When triclinic RbSb$_2$Se$_4$ (P$\bar{1}$, no. 2) is calculated with r2SCAN meta-GGA, the average volume per atom is 31.6 Å³/atom.
We ran PET-MAD-S 1.6 (machine-learned potential) on RuTeSe (P2/m) and found that its average volume per atom is 21.0 Å³/atom.
We ran SevenNet-l3i5 (machine-learned potential) on fcc ruthenium and found that its average volume per atom is 14.0 Å³/atom. Experiment gives Ru (P63/mmc) a volume of 13.55 Å³/atom (diffraction).
When coesite (silica) is calculated with r2SCAN meta-GGA, the average volume per atom is 11.5 Å³/atom. Experiment gives SiO2 (C2/c) a volume of 11.38 Å³/atom (diffraction).